B3LYP predicts that perovskite O3ScSm has a G (polycrystalline average) of 86.9 GPa, a Young's modulus (isotropic average) of 222 GPa, a Poisson coefficient ν in the isotropic approximation of 0.279, a C11 of 307 GPa, a C12 of 116 GPa and a C13 of 120 GPa. r2SCAN+D4 gives argyrodite-type Ag8S6Si (space group Pna2_1) (remark: it relaxed far from the starting structure) an a of 15.000 Å, a cell length b of 7.398 Å and a c-axis lattice parameter of 10.493 Å. Measurements on it find a = 15.058, b = 7.436, c = 10.541 Å (298 K, powder XRD, on the paper's own axes). rVV10 gives CsGeI3 (space group R3m) an a of 8.418 Å and a c-axis lattice parameter of 10.581 Å. Experiment gives CsGeI3 (R3m) a = 8.358, c = 10.61 Å (293 K, diffraction). G0W0@r2SCAN predicts that CaI2 (space group P-3m1) (on the r2SCAN+rVV10 structure) has a calculated energy band gap of 6.20 eV. Experimentally, it has a band gap of 6.0 eV. LDA gives rock-salt SnTe a C33 of 146 GPa, a C44 of 17.8 GPa and a C66 of 17.8 GPa. As measured, SnTe (Fm-3m) has a C44 of 9.69 GPa (298 K). HSE gives C15 Mo2Zr an enthalpy of formation of -0.12 eV/atom. Measurements on it find a formation enthalpy of -17.4 kJ/mol (powder, high-temperature direct synthesis calorimetry). B3LYP predicts that monoclinic S3SnTl2 (space group C2/m) has an a of 25.281 Å, a cell length b of 3.963 Å, a c-axis lattice parameter of 7.770 Å and a crystallographic angle β of 90.09 °. G0W0@PBE predicts that scheelite-type BaMoO4 (space group I41/a) (on the r2SCAN structure) has a calculated minimum direct band gap of 6.48 eV. Experimentally, it has an optical gap of 4.5 eV (scheelite, powder, ball-milled 5 h at 500 rpm, crystallite size 24 nm, UV-Vis absorption). revTPSS predicts that cubic HfRh (space group Pm-3m) has a spin contribution to the Rh magnetic moment of 0.00 Bohr magnetons. r²SCAN predicts that monoclinic Al4W (space group Cm) has a volume per atom of 15.8 Å3/atom. vdW-DF2 predicts that monazite-(Nd) (NdO4P) has a G (polycrystalline average) of 54.7 GPa, a Young's modulus (isotropic average) of 141 GPa, a Poisson coefficient ν in the isotropic approximation of 0.289, a C11 of 233 GPa, a C12 of 64.3 GPa and a C13 of 67.5 GPa. When NdO4P (P21/c) is measured, the shear modulus is 61 GPa (polycrystal) and the Young's modulus is 157 GPa (monazite). HSE06, corrected for spin-orbit coupling gives triclinic AgI3O9Pd (space group P-1) (remark: it relaxed far from the starting structure) a calculated energy band gap of 3.44 eV. r2SCAN with independent particles and HSE06's gap, where absorption reaches 1 per μm gives β-Ga2O3 (space group C2/m) (single point on the r2SCAN geometry) a calculated opt. band gap of 4.28 eV. Experimentally, it has a band gap of 4.9 eV (direct). PBE+D3 predicts that spinel Ag2MoO4 (remark: D3 may have made this false) has a volume per atom of 14.4 Å3/atom. Measurements on Ag2MoO4 (Fd-3m) find a volume of 14.45 Å³/atom (298 K, diffraction). r2SCAN+rVV10 gives Al2MgO4 spinel a G (polycrystalline average) of 107 GPa, a Young's modulus (isotropic average) of 272 GPa, a Poisson coefficient ν in the isotropic approximation of 0.277, a C11 of 285 GPa, a C12 of 162 GPa and a C13 of 162 GPa. Experimentally, it has a shear modulus of 108.5 GPa (cubic), a Young's modulus of 275 GPa (spinel, ceramic, 298 K, grain size 50-200 um), a Poisson's ratio of 0.26 (spinel, polycrystal, 293 K), a C11 of 279 GPa (spinel, single crystal, 298 K) and a C12 of 155.4 GPa (spinel, single crystal, MHz ultrasonics). AM05 gives rutile GeO2 a volume per atom of 9.4 Å3/atom. Experimentally, GeO2 (P42/mnm) has a volume of 9.21 Å³/atom (diffraction). r2SCAN+rVV10 gives FeB-type MnB (space group Pnma) a volume per atom of 8.3 Å3/atom. In experiments on MnB (Pnma), the volume is 8.58 Å³/atom (diffraction). PBE+D3 predicts that buetschliite (C2CaK2O6) has a bulk modulus of 49 GPa. Experiment gives C2CaK2O6 (R-3m) a bulk modulus of 48.8 GPa (single crystal, 298 K, single-crystal synchrotron XRD in helium to 6 GPa). optB88-vdW gives defect chalcopyrite CdGa2S4 (space group I-4) a volume per atom of 22.9 Å3/atom. In the lab, it shows a volume of 22.37 Å³/atom (diffraction). r²SCAN gives hexagonal Mn3Sn (space group P6_3/mmc) a spin contribution to the Mn magnetic moment of 3.92 Bohr magnetons. In experiments on it, the ordered moment is 3 μB (for Mn, by neutron diffraction). HSEsol predicts that orthorhombic Fe4O5 (space group Cmcm) has a spin contribution to the Fe magnetic moment of 3.80 Bohr magnetons and a spin contribution to the O magnetic moment of 0.20 Bohr magnetons. BLYP predicts that BaLa2In2Se7 (space group Pbam) has a volume per atom of 30.5 Å3/atom. LAK predicts that olivine S4Tm2Zn has an a of 13.417 Å, a cell length b of 7.809 Å and a c-axis lattice parameter of 6.318 Å. In experiments on it, a = 13.308, b = 7.769, c = 6.285 Å (diffraction, on the paper's own axes). revPBE+D3 gives spinel MnFe2O4 (space group Fd-3m) (remark: D3 may have made this false) a bulk modulus of 153 GPa. Experimentally, MnFe2O4 (Fd-3m) has a bulk modulus of 185 GPa (spinel). optB88-vdW gives sulvanite Cu3NbSe4 (space group P-43m) a calculated energy band gap of 1.33 eV. In experiments on Cu3NbSe4 (P-43m), the band gap is 2.14 eV (powder, optical absorption). rev-vdW-DF2 predicts that rutile F2Zn (space group P4_2/mnm) has a C33 of 188 GPa, a C44 of 33.7 GPa and a C66 of 78.6 GPa. In the lab, it shows a C33 of 192.2 GPa, a C44 of 39.5 GPa and a C66 of 80.7 GPa. LDA predicts that wurtzite CdS (space group P6_3mc) (remark: without LO-TO splitting) has a highest-frequency Γ mode without LO–TO splitting of 307 1/cm. When CdS (F-43m) is measured, the highest zone-centre phonon is 246 cm⁻¹ (film, 4.1 nm, 100 K, in situ resonant Raman). vdW-DF3-opt2 gives half-Heusler HfPdSn (space group F-43m) an enthalpy of formation of -0.72 eV/atom. HSEsol gives Ti2AlC MAX phase (space group P63/mmc) (remark: the same as without the splitting, since it is a metal in HSEsol) a maximum phonon frequency at Γ with the non-analytical term correction of 686 1/cm. r2SCAN+D3 predicts that B4 OZn has a G (polycrystalline average) of 40.8 GPa, a Young's modulus (isotropic average) of 113 GPa, a Poisson coefficient ν in the isotropic approximation of 0.378, a C11 of 212 GPa, a C12 of 133 GPa and a C13 of 118 GPa. Measurements on OZn (P63mc) find a shear modulus of 44.2 GPa (zincite, polycrystal, 298 K, 99% dense, ultrasonic interferometry), a Young's modulus of 123.5 GPa (polycrystal, 298 K), a Poisson's ratio of 0.36 (polycrystal, 298 K), a C11 of 209.7 GPa (single crystal), a C12 of 121.1 GPa (zincite, single crystal, 298 K) and a C13 of 105 GPa (wurtzite). HSEsol predicts that downeyite (O2Se) has a calculated energy band gap of 5.25 eV. OFR2 gives monoclinic Bi2CdS4 (space group C2/m) an enthalpy of formation of -0.50 eV/atom.